{"formula": "ZrAl2SrO6", "sg": "#155", "xc": "PBE0@PBE", "calculated energy gap [eV]": 6.13}
{"formula": "Na4BaCS", "sg": "P-6m2", "case": "on the lattice of Na4SrCS", "xc": "PW91", "calculated energy gap [eV]": 0.00}
{"formula": "HgCdSTe", "sg": "#25", "case": "under biaxial strain of +2% in the (001) plane", "xc": "r2SCAN", "calculated energy gap [eV]": 0.20}
{"formula": "BAl2As2Sb", "sg": "#156", "xc": "SCAN", "calculated energy gap [eV]": 0.00}
{"formula": "arsenic(III) sulfide (As2S3)", "sg": "#12", "case": "keeping the As2Se3 lattice", "xc": "HSE06", "calculated energy gap [eV]": 1.16, "experiment": "unstrained As2S3 (amorphous): optical gap 2.4 eV (optical absorption and photoconductivity)"}
{"formula": "RuMo", "sg": "#123", "case": "keeping the TaRu lattice", "xc": "LDA (VWN)", "calculated energy gap [eV]": 0.00, "experiment": "unstrained Mo0.5Ru0.5 (alloy): band gap 0 eV (a metal, no gap)"}
{"formula": "Cd3ZnS2Se2", "sg": "Pm", "xc": "PBE", "calculated energy gap [eV]": 0.62}
{"formula": "HfSc6MgO12", "sg": "#5", "case": "under biaxial strain of -0.5% in the (001) plane", "xc": "PW91", "calculated energy gap [eV]": 3.86}
{"formula": "CuAgCl2", "sg": "#156", "case": "+3.6% biaxial strain in (0001), no Poisson relaxation", "xc": "HSE06", "calculated energy gap [eV]": 2.07}
{"formula": "PtHfS4", "sg": "#10", "xc": "GW (G₀W₀@PBE)", "calculated energy gap [eV]": 1.35}
{"formula": "CuBiSeO", "sg": "#129", "case": "-3% biaxial strain in (110), no Poisson relaxation", "xc": "HSE06", "calculated energy gap [eV]": 1.40, "experiment": "unstrained CuBiSeO (ZrCuSiAs type, P4/nmm): band gap 0.8 eV"}
{"formula": "Zn5MgO6", "sg": "#156", "case": "ε_[1-100] = -2%, uniaxial", "xc": "LDA", "calculated energy gap [eV]": 0.88}
{"formula": "Ba2InSbSe5", "sg": "Cmc21", "xc": "HSE06@PBE", "calculated energy gap [eV]": 1.36, "experiment": "band gap 1.92 eV (powder)"}
{"formula": "Zn2HfGeO6", "sg": "R3", "case": "on the lattice of Zn2HfSnO6", "xc": "PBE", "calculated energy gap [eV]": 2.70}
{"formula": "theta-Al2O3", "sg": "C2/m", "case": "+4.5% biaxial strain in the (001) plane, other dimensions held", "xc": "PBE", "calculated energy gap [eV]": 3.72, "experiment": "unstrained Al2O3 (θ, C2/m): band gap 7.4 eV"}
{"formula": "Ti3C2Si MAX phase", "case": "under biaxial strain of -1.6% in the (0001) plane", "xc": "PBEsol", "calculated energy gap [eV]": 0.00, "experiment": "unstrained Ti3C2Si (P63/mmc): band gap 0 eV (a metal, no gap)"}
{"formula": "Al5GaN6", "sg": "#156", "xc": "PBE0@PBE", "calculated energy gap [eV]": 5.50}
{"formula": "cobalt(III) chloride (CoCl3)", "sg": "#153", "xc": "PBE0", "calculated energy gap [eV]": 3.92}
{"formula": "AlGaIn2N4", "sg": "#5", "xc": "B3LYP", "calculated energy gap [eV]": 2.53}
{"formula": "Zn4SSe3", "sg": "#25", "xc": "r2SCAN", "remark": "doubtful: the gap is so narrow that the bands may be crossed or inverted", "calculated energy gap [eV]": 0.14}
{"formula": "NbRuS4", "case": "sheet", "xc": "rSCAN", "calculated energy gap [eV]": 0.00}
{"formula": "GeSi3O8", "sg": "#143", "case": "ε_[0001] = -0.8%, uniaxial", "xc": "LAK", "calculated energy gap [eV]": 5.19}
{"formula": "Ru3Si2", "sg": "#187", "xc": "LDA (VWN)", "calculated energy gap [eV]": 0.00}
{"formula": "TiHfMn2O6", "sg": "#146", "xc": "PBE+U", "calculated energy gap [eV]": 1.95}